First-principles data

tetragonal LaAgAsF in P4/nmm by PET-MAD-S 1.6 (machine-learned potential) => min. optical phonon freq. at Γ (imag. as negative) 66.37 cm-1
orthorhombic C$_2$H$_6$Cl$_5$TaTe in Cmc2$_1$, at 1 GPa by rVV10 => volume 16.3 Å³/atom; vs measured: C2H6Cl5TaTe (Cmc21) at ambient pressure: volume = 17.25 Å³/atom (100 K, diffraction)
V2GaB in P63/mmc by MACE-MPA-0 (machine-learned potential) => B$_0$ 164 GPa
CSe2 in Pa-3, at 2 GPa by LDA => volume 22.9 Å³/atom
Zr2CoZn in P4/mmm by r²SCAN+rVV10 (remark: not the ground state; doubtful) => calculated band gap 0.00 eV
orthorhombic ZnGeN2 in Pna21, +0.75% uniaxial strain along [100] by r²SCAN => electron effective mass 0.19 m₀
orthorhombic HfVCr$_2$N$_2$ in Amm2 by r²SCAN (remark: doubtful) => magnetic moment 0.46 μB per atom
orthorhombic CaIrSiSn in Cmc2$_1$, at 2 GPa by r²SCAN => a 4.090 angstrom, b lattice parameter 11.53 angstrom, unit-cell edge length c 6.915 angstrom, volumetric mass density 7.720 g/cm³, average nearest-neighbor distance ⟨d$_{NN}$⟩ 2.645 angstrom, average Si-site bond length (10 nearest neighbors) 2.916 angstrom
tetragonal HfRh in P4/mmm, at the lattice parameters of TaRh by PBEsol => D(E) averaged from about 0.2 eV below to about 0.2 eV above E$_F$ 0.853 states/eV per atom, average v$_F$ 6.036 10⁵ m/s, isotropic shear modulus μ (Hill approximation) 54.14 GPa, E$_{VRH}$ 152.2 GPa, C12 162.1 GPa, C13 230.0 GPa
Fe6GaIn in P4/mmm by r²SCAN => B$_0$ 140 GPa
rhombohedral Mg$_4$SSe$_2$Te in R3m by r²SCAN => electron effective mass 0.23 m₀
tetragonal Mn$_2$IrRh$_2$PtAl$_2$ in P-4m2 by PBEsol => volume 13.6 Å³/atom